Experiment gives CrTi2O5 (C2/c) a volume of 10.37 Å³/atom (diffraction). We ran r²SCAN+U on orthorhombic CrTi2O5 (space group Cmcm) and found that its atomic volume is 11.7 Å3/atom. We ran r²SCAN+rVV10 on Hg11Tl (space group P6/mmm) and found that its atomic volume is 25.1 Å3/atom.